Ge3S4Se2 (#164) was studied in DFT (r2SCAN) (remark: doubtful: so small a gap may close between the k-points), where its computed energy gap equals 0.1 eV.
Within DFT-PBE, CrTiHfN3 (#156) ((0001) in-plane biaxial strain of -1%) is found to have a density of states within about 0.2 eV of the Fermi energy of 0.382 states/eV per atom, a spin polarization near the Fermi level of 3.13 %, a maximum local spin moment of 2.218 Bohr magnetons, a strain energy of 3.129 meV per atom and a ⟨σ∥⟩ (tension positive) of -5.057 GPa.
A sheet of HfTiSe4 was studied in DFT (LDA) (remark: doubtful), where its density of states within about 0.2 eV of the Fermi energy equals 0.183 states/eV per atom.
Within DFT-PBE, YFeNi4C8 (#216) (constrained to the YFeNi4O8 lattice) is found to have a computed energy gap of 0.0 eV.
Experiment gives Si3N4 (P63/m) at ambient pressure a volume of 10.39 Å³/atom (150 K, diffraction). Within PET-OMat-S (machine-learned potential), β-trisilicon tetranitride (at a pressure of 2 GPa) is found to have a volume of 11 Å³ per atom.
Ga3Li (Pm-3m) was studied in DFT-PBE, where its volume equals 17 Å³ per atom.
VWMoSi6 (#42) was studied in MACE-MPA-0 (machine-learned potential), where its volume equals 13 Å³ per atom.
Within RPBE, Ga4P3Sb (Amm2) (+1.5% uniaxial strain along [100]) is found to have a strain energy of 1.667 meV per atom and a uniaxial stress σ (positive in tension) of 1.474 GPa.
HgPSe3 (C2/m) was studied in PBE+D3(BJ), where its formation energy per atom equals -0.1 eV/atom.
Within DFT (LDA), a sheet of Bi2Te3 is found to have a lowest zone-centre optic mode frequency (negative when imaginary) of 39.37 1/cm.
Within PBE0@PBE, SnAl2GeO6 (R3) is found to have a computed energy gap of 3.1 eV.
GeWO5 (I4mm) was studied in DFT-PBEsol, where its formation energy per atom equals -1.8 eV/atom.
Within revPBE+D3(BJ), In3GaSe3S (P3m1) is found to have a directionally averaged hole effective mass (harmonic mean) of 0.191 mₑ.
HfZr2N3 (#164) (under uniaxial strain of -2.4% in the [11-20] direction) was studied in PET-OMAD-S (machine-learned potential), where its volume equals 12 Å³ per atom.
CdZn2O3 (#156) was studied in SevenNet-l3i5 (machine-learned potential), where its volume equals 14 Å³ per atom.
Within DFT-PBEsol, OICl (R-3) is found to have a computed minimum direct band gap of 1.411 eV.
Ca3Hg2 (#127) (+1.5% (110) biaxial strain, out-of-plane dimension fixed) was studied in DFT (r2SCAN), where its density of states within about 0.2 eV of the Fermi energy equals 0.760 states/eV per atom.
nitrate of potash (KNO3) (#59) (input structure in space group P21/c) was studied in DFT (LDA), where its structural energy difference relative to the Pnma form equals -1.79 meV per atom.
Within vdW-DF-cx, Hf2CN (#166) (under uniaxial strain of +1% in the [0001] direction) is found to have a density of states within about 0.2 eV of the Fermi energy of 0.221 states/eV per atom and an average vF of 9.263 10⁵ m/s.
Within DFT-PBE, FeCo2B (#62) is found to have a volume of 10 Å³ per atom.
Within DFT-PBE, an isolated sheet of vanadium(IV) selenide (VSe2) (strained -1% along both in-plane axes) is found to have an electron affinity χ of 5.3 eV.
As measured, unstrained H2NiO2 (beta, brucite type, P-3m1) has an ordered moment of 2 μB (powder, for Ni, neutron diffraction). H2NiO2 (#164) ((0001) in-plane biaxial strain of +0.75%) was studied in LDA+U, where its maximum local spin moment equals 1.673 Bohr magnetons, its strain energy equals 0.539 meV per atom and its ⟨σ∥⟩ (tension positive) equals 2.007 GPa.
In the lab, HfSiO4 (amorphous) shows a band gap of 6.0 eV. Within DFT-PBEsol, HfSiO4 (P21) is found to have a computed energy gap of 4.8 eV.
Experimentally, unstrained CoFe (Pm-3m) has a volume of 11.66 Å³/atom (diffraction). CoFe (#74) ((001) in-plane biaxial strain of +1.6%) was studied in EAM (force field), where its volume equals 12 Å³ per atom.
Tl3SbS3 (#160) (under uniaxial strain of +2.25% in the [11-20] direction) was studied in DFT (r2SCAN), where its lowest zone-centre optic mode frequency (negative when imaginary) equals 28.61 1/cm, its mean electronic dielectric constant ε∞ equals 8.158 and its isotropically averaged refractive index n(λ → ∞) equals 2.856.
Mn2CoNiGe2 (#187) ((0001) in-plane biaxial strain of -0.5%) was studied in DFT-PBEsol, where its cell parameter a equals 4.006 Å, its c equals 5.110 Å, its theoretical density equals 8.718 g/cm³, its average nearest-neighbor distance ⟨dNN⟩ equals 2.388 Å, its d_min(Mn–first shell) equals 2.539 Å and its distance from manganese to the furthest atom in its first coordination sphere equals 2.646 Å.
Ru2IrNi2Al5 (P4mm) was studied in DFT-PBEsol, where its formation energy per atom equals -0.7 eV/atom.
ScGaSe2Te (R3m) was studied in DFT (LDA), where its density of states at the Fermi level equals 0.374 states/eV per atom.
LaLuAl2O6 (#123) was studied in SevenNet-l3i5 (machine-learned potential), where its lowest zone-centre optic mode frequency (negative when imaginary) equals -198.5 1/cm.
In the lab, AlCu (C2/m) shows a volume of 14.03 Å³/atom (diffraction). Within WC, AlCu (#129) is found to have a volume of 13 Å³ per atom.
Within PET-MAD-S 1.6 (machine-learned potential), ThPt2Si2 (#139) ((100) in-plane biaxial strain of -3.6%) is found to have a lowest zone-centre optic mode frequency (negative when imaginary) of 60.96 1/cm.
Within DFT-PBE, AgCuAl2 (#160) is found to have a cell parameter a of 2.886 Å, a c of 25.94 Å, a theoretical density of 6.001 g/cm³ and an average nearest-neighbor distance ⟨dNN⟩ of 2.661 Å.